Computed values

hexagonal BiSrNa [P6<sub>3</sub>/mmc] / r2SCAN+rVV10 / mean atomic volume 33 Å^3/atom
orthorhombic Li<sub>4</sub>Si<sub>7</sub>O<sub>16</sub> [Fmm2] / r2SCAN+rVV10 / mean atomic volume 14 Å^3/atom
hexagonal Ir<sub>3</sub>MgB<sub>4</sub> [P6<sub>3</sub>/m] / r2SCAN+rVV10 / mean atomic volume 11 Å^3/atom
tetragonal SnMgBaK<sub>3</sub> [P4/nmm] / r2SCAN / mean atomic volume 54 Å^3/atom
tetragonal NaCsSe [P4/nmm] / r2SCAN+rVV10 / mean atomic volume 33 Å^3/atom [measured: volume = 33.56 Å³/atom (diffraction)]
Hf(CN2)2 [C2/c] / r2SCAN+rVV10 / mean atomic volume 15 Å^3/atom
rhombohedral ZrLiS<sub>2</sub> [R-3m] / r2SCAN+rVV10 / mean atomic volume 17 Å^3/atom
hexagonal GaInSr [P-6m2] / r2SCAN / mean atomic volume 29 Å^3/atom